Simulation summary

[HSEsol] GaAl4PSb4 [R3m], +3% biaxial strain in the (0001) plane, other dimensions held: calculated smallest direct gap = 0.575 eV
[vdW-DF3-opt2] magnesite (magnesium carbonate), -4.5% uniaxial strain along [1-100]: calculated smallest direct gap = 5.586 eV
[HSE] HgZn4SeTe4 [Cm, monoclinic], +0.75% biaxial strain in the (001) plane: calculated smallest direct gap = 1.334 eV, energy relative to the unstrained cell = 0.677 meV/atom, mean in-plane stress, positive in tension = 0.496 GPa
[WC] AlBN2 [R3m]: calculated smallest direct gap = 3.937 eV
[HSE] TiSi2C3 [Pmm2]: calculated smallest direct gap = 2.306 eV
[HSE] TlNaCdSnS4 [I-4]: calculated smallest direct gap = 3.442 eV
[r²SCAN] GeSi9 [Imm2]: calculated smallest direct gap = 0.985 eV
[HSE] In6GaAs3Sb4 [Cm, monoclinic], at 2 GPa: calculated smallest direct gap = 0.297 eV
[HSE] CsKNaSb [P-3m1], -4.5% uniaxial strain along [11-20], other dimensions held: calculated smallest direct gap = 0.978 eV, energy relative to the unstrained cell = 8.261 meV/atom, uniaxial stress, positive in tension = -1.469 GPa
[HSE] magnesium hafnate [Cmcm, orthorhombic]: calculated smallest direct gap = 5.329 eV
[HSE] Ge3C5 [P1, triclinic] (remark: doubtful): calculated smallest direct gap = 1.790 eV
[HSE] Y2Sc2AlN5 [R3m], +1% uniaxial strain along [1-100]: calculated smallest direct gap = 2.020 eV, energy relative to the unstrained cell = 1.044 meV/atom, uniaxial stress, positive in tension = 2.768 GPa
[HSE] La2ZnO4 [I4/mmm]: calculated smallest direct gap = 2.962 eV, hole mass (harmonic mean over directions) = 0.693 m_e, shear modulus (Hill average) = 58.42 GPa, Young's modulus (Hill average) = 153.1 GPa, elastic constant C11 = 229.0 GPa, elastic constant C12 = 162.2 GPa
[r²SCAN+rVV10] SrSc2O4 [Ama2]: calculated smallest direct gap = 4.058 eV
[HISS] zirconium disulphide [P63mc, hexagonal], +1% uniaxial strain along [11-20]: calculated smallest direct gap = 2.944 eV
[HSE] B7NP6 [I-4m2, tetragonal], -3.6% uniaxial strain along [001], other dimensions held: calculated smallest direct gap = 1.121 eV, energy relative to the unstrained cell = 17.78 meV/atom, uniaxial stress, positive in tension = -14.82 GPa
[HISS] In3Ga3SSe5 [Cm, monoclinic]: calculated smallest direct gap = 1.871 eV
[HISS+SOC] CdSnSSe [P-6m2, hexagonal]: calculated smallest direct gap = 0.674 eV, hole mass (harmonic mean over directions) = 0.292 m_e
[HSE] sodium tantalum bismuth oxide Na2TaBiO6 [R3, rhombohedral], -1.6% biaxial strain in the (0001) plane: calculated smallest direct gap = 3.214 eV
[HSE] K2HgSiS3Se [Cm]: calculated smallest direct gap = 2.480 eV
[SCAN] Al3PAs2 [P3m1], +0.8% biaxial strain in the (0001) plane: calculated smallest direct gap = 2.614 eV
[r²SCAN] Ba3As2P4N8O6 [P-1], -2.4% uniaxial strain along [001]: calculated smallest direct gap = 4.338 eV
[DD-r²SCANH] beryllium zinc selenide Be2ZnSe3 [Cc, monoclinic], +3.6% biaxial strain in the (001) plane, other dimensions held: calculated smallest direct gap = 4.057 eV
[GGA-PBEsol] magnesium zinc sulfide Mg3ZnS4 [R3m, rhombohedral]: calculated smallest direct gap = 2.591 eV
[revM06] In4P2AsSb [R3m, rhombohedral]: calculated smallest direct gap = 1.166 eV
[QSGW] zinc-blende cadmium monosulfide [F-43m, cubic], -1.5% uniaxial strain along [111]: calculated smallest direct gap = 2.598 eV [measured: unstrained CdS (zincblende, F-43m): band gap 2.53 eV]
[HSE12s] LaScCS [R3m, rhombohedral], on the lattice of YScCS: calculated smallest direct gap = 0.780 eV
[HISS+SOC] magnesium tin bromide MgSnBr6 [R-3, rhombohedral], -1.5% biaxial strain in the (0001) plane: calculated smallest direct gap = 2.744 eV, energy relative to the unstrained cell = 1.566 meV/atom, mean in-plane stress, positive in tension = -0.618 GPa
[HSE] PbGeSiN4 [Imma, orthorhombic]: calculated smallest direct gap = 1.258 eV
[HLE17] Zn4Bi2IBr [I-4]: calculated smallest direct gap = 0.436 eV
[r²SCAN+D3(BJ)-ATM] TiSi3C4 [Pmm2, orthorhombic], +0.5% biaxial strain in the (001) plane: calculated smallest direct gap = 1.794 eV
[LMBJ] barium triselenide [P-421m, tetragonal], +3.6% uniaxial strain along [100], other dimensions held: calculated smallest direct gap = 1.553 eV [measured: unstrained BaSe3 (P-421m): smallest direct gap 1.7 eV (powder, optical absorption edge)]